Simulation summary

Mn₂AsP (space group P2₁/c), superlattice period 2 + 2 | GGA-PBEsol | maximum site-projected spin moment: 1.572 Bohr magnetons
2H-BaMnO₃ (space group P6₃/mmc) | PBE+U (remark: not the ground state) | maximum site-projected spin moment: 3.009 Bohr magnetons; vs observed: ordered moment 1.31 μB (for Mn, 1.7 K, neutron powder diffraction)
FeI₂, free-standing 2D crystal | HSEsol | maximum site-projected spin moment: 3.565 Bohr magnetons
CoBr₂, free-standing 2D crystal | vdW-DF2 | maximum site-projected spin moment: 2.504 Bohr magnetons
CsVI₃ (space group P6₃/mmc) | RPBE | maximum site-projected spin moment: 2.995 Bohr magnetons; vs observed: ordered moment 1.64 μB (for V, neutron diffraction)
VWFe4Al2 (space group P4/mmm), 1 + 1 superlattice | LDA | maximum site-projected spin moment: 0.000 Bohr magnetons
As₂FeGaO₆ (space group R3m) | LDA (remark: not the ground state) | maximum site-projected spin moment: 4.082 Bohr magnetons
CrPCl, free-standing 2D crystal, bilayer, 180° twist, P on top of P | r2SCAN+rVV10 | maximum site-projected spin moment: 2.725 Bohr magnetons
Co₂NiPtGe₂Si₂ (space group Pmm2), superlattice period 1 + 1 | optB88-vdW | maximum site-projected spin moment: 0.412 Bohr magnetons
MnS₂, free-standing 2D crystal, bilayer, 180° twist, S on top of S | HSEsol | maximum site-projected spin moment: 3.178 Bohr magnetons
MgFeS₂O₈ (space group C2/m), superlattice period 1 + 1 | GGA-PBE | maximum site-projected spin moment: 3.608 Bohr magnetons
Pb₂MnSe₂Te (space group P3m1) | GGA-PBE | maximum site-projected spin moment: 4.130 Bohr magnetons